At the PBE+D3(BJ) level, Al3As2P (P3m1, #156) shows an average high-frequency dielectric constant of 8.954.
At the DFT-PBEsol level, ordered Sc0.5In0.5N (R-3m, #166) (+1.5% uniaxial strain along [0001], other dimensions held) shows an average high-frequency dielectric constant of 9.482.
According to DFT-PBEsol, ordered In0.5Al0.5N (P3m1, #156) (at 15 GPa) (remark: doubtful) has an average high-frequency dielectric constant of 5.975 and a mean long-wavelength refractive index of 2.444.
At the DFT (LDA) level, BaTiO3 (barium metatitanate) (Amm2, #38) (+1% biaxial strain in the (001) plane) shows an average high-frequency dielectric constant of 5.596 and a mean long-wavelength refractive index of 2.366. In experiments on unstrained BaTiO3 (P4mm), the electronic permittivity is 5.4. In experiments on unstrained BaTiO3 (orthorhombic, Amm2), the refractive index is 2.395 (at 589 nm, least principal value).
At the DFT (LDA) level, ordered Mg0.5Zn0.5O (P3m1, #156) (at 10 GPa) shows an average high-frequency dielectric constant of 3.712 and a mean long-wavelength refractive index of 1.927.
At the PBE+D3(BJ) level, Ga2SeS (R3m) (+2.25% shear strain between [1-100] and [0001]) (remark: doubtful) shows an average high-frequency dielectric constant of 7.264 and a mean long-wavelength refractive index of 2.695. When unstrained Ga2SeS (alloy, P63/mmc) is measured, the electronic permittivity is 6.21 (single-oscillator fit of optical refractive index).
According to DFT-PBE, indium gallium aluminum nitride (InGa2Al3N6) (P3m1, #156) (remark: doubtful) has an average high-frequency dielectric constant of 5.600 and a mean long-wavelength refractive index of 2.366.
According to r2SCAN+D4, ordered CdS0.5Se0.5 (R3m, #160) (remark: doubtful) has an average high-frequency dielectric constant of 5.957 and a mean long-wavelength refractive index of 2.441. Experiment gives CdS0.5Se0.5 (alloy, P63mc) a refractive index of 2.35 (film, transmission).